Simulation summary

Calculations on Bi3NbO7 (C2221) with GW (G0W0@r2SCAN) yield a calculated least direct gap of 3.28 eV, a quasiparticle weight at valence top of 0.76, a quasiparticle weight at conduction bottom of 0.78, a calculated band gap with spin-orbit coupling of 3.06 eV and a calculated least direct gap with spin-orbit coupling of 3.14 eV. Calculations on Na2LiPt2O6 (C2/m, #12) with HSE06 hybrid DFT yield a calculated least direct gap of 0.24 eV. With HSE06 hybrid DFT, we obtain for CuCrRuO6 (P-31c, #163) a calculated least direct gap of 0.46 eV. Calculations on K2MnGeBr6 (R-3, #148) with HSE06 hybrid DFT yield a calculated least direct gap of 3.24 eV. Calculations on BaMnCl5 (Cc) with r2SCAN+U+rVV10 yield a calculated least direct gap of 1.41 eV. With HSE06 hybrid DFT, we obtain for NpZr3N6 (R-3, #148) a calculated least direct gap of 2.28 eV. With HSE06 hybrid DFT, we obtain for PdGeS (Pca21) a calculated least direct gap of 0.91 eV and a calculated band gap with spin-orbit coupling of 0.46 eV. Calculations on Rb2PbNb2O7 (Imm2, #44) with HSE06 hybrid DFT yield a calculated least direct gap of 4.45 eV, a calculated band gap with spin-orbit coupling of 3.83 eV and a calculated least direct gap with spin-orbit coupling of 4.37 eV. With r2SCAN meta-GGA, we obtain for K5PaF9 (Cmc2_1, #36) a calculated least direct gap of 1.08 eV and a calculated band gap with spin-orbit coupling of 0.89 eV. Calculations on Cs2TlVBr6 (Fm-3m, #225) with HSE06 hybrid DFT yield a calculated least direct gap of 2.34 eV and a calculated band gap with spin-orbit coupling of 2.26 eV. With HSE06 hybrid DFT, we obtain for TlScSnS3 (Cmcm) a calculated least direct gap of 1.66 eV, a calculated band gap with spin-orbit coupling of 0.67 eV and a calculated least direct gap with spin-orbit coupling of 1.59 eV. With r2SCAN+rVV10, we obtain for KMnVTe3 (P2_1/m, #11) a calculated least direct gap of 0.24 eV and a calculated band gap with spin-orbit coupling of 0.24 eV. Calculations on Na6CuCl8 (I4/mmm, #139) with HSE06 hybrid DFT yield a calculated least direct gap of 2.48 eV. Calculations on HfTeS (Aem2, #39) with HSE06 hybrid DFT yield a calculated least direct gap of 1.10 eV, a calculated band gap with spin-orbit coupling of 0.10 eV and a calculated least direct gap with spin-orbit coupling of 0.84 eV. With HSE06 hybrid DFT, we obtain for MnZr(BO3)2 (R-3) a calculated least direct gap of 4.77 eV. With HSE06 hybrid DFT, we obtain for CsNa2BSeS2 (Pmmn, #59) a calculated least direct gap of 3.34 eV and a calculated band gap with spin-orbit coupling of 3.21 eV. Calculations on RbPu2Br6 (P-31m) with HSE06 hybrid DFT yield a calculated least direct gap of 0.65 eV. Calculations on C24H24MnN6O8S2 (P-1, #2) with HSE06 hybrid DFT yield a calculated least direct gap of 2.49 eV. Calculations on Ca2UMoO6 (R3, #146) with HSE06 hybrid DFT yield a calculated least direct gap of 2.66 eV. With HSE06 hybrid DFT, we obtain for Ca5GeSe6 (C2/m, #12) a calculated least direct gap of 3.25 eV and a calculated band gap with spin-orbit coupling of 2.91 eV. Calculations on Sc2PaMoO8 (Cmmm) with HSE06 hybrid DFT yield a calculated least direct gap of 2.11 eV. With HSE06 hybrid DFT, we obtain for NaTlF4 (P3_121, #152) a calculated least direct gap of 4.28 eV, a calculated band gap with spin-orbit coupling of 4.23 eV and a calculated least direct gap with spin-orbit coupling of 4.25 eV. Calculations on AgIrF5 (C2/c) with HSE06 hybrid DFT yield a calculated least direct gap of 2.23 eV. With HSE06 hybrid DFT, we obtain for CuInAl4Se8 (C2, #5) a calculated least direct gap of 1.74 eV and a calculated band gap with spin-orbit coupling of 1.72 eV. Calculations on LaGa(PO4)2 (P-3) with HSE06 hybrid DFT yield a calculated least direct gap of 7.39 eV and a calculated band gap with spin-orbit coupling of 7.20 eV. Calculations on UNBr (R-3m) with HSE06 hybrid DFT yield a calculated least direct gap of 1.16 eV. Calculations on alluaudite-type NaMn3(HPO4)2(PO4) with HSE06 hybrid DFT yield a calculated least direct gap of 4.97 eV. Calculations on CoThF6 (R-3, #148) with HSE06 hybrid DFT yield a calculated least direct gap of 5.22 eV and a calculated band gap with spin-orbit coupling of 5.19 eV. Calculations on K2U2SnSe6 (C2/m, #12) with HSE06 hybrid DFT yield a calculated least direct gap of 1.84 eV. With HSE06 hybrid DFT, we obtain for Ni3SnSe2S2 (C2, #5) a calculated least direct gap of 0.21 eV. Calculations on Ba2Fe6O11 (Pnnm) with HSE06 hybrid DFT yield a calculated least direct gap of 3.19 eV. Calculations on ordered InSb0.5As0.5 (I-42d, #122) with HSE06 hybrid DFT yield a calculated least direct gap of 0.32 eV, a calculated band gap with spin-orbit coupling of 0.14 eV and a calculated least direct gap with spin-orbit coupling of 0.14 eV. In the lab, InSb0.5As0.5 (alloy, zinc blende, F-43m) shows a band gap of 0.11 eV (film, 5 K, magneto-infrared transmission).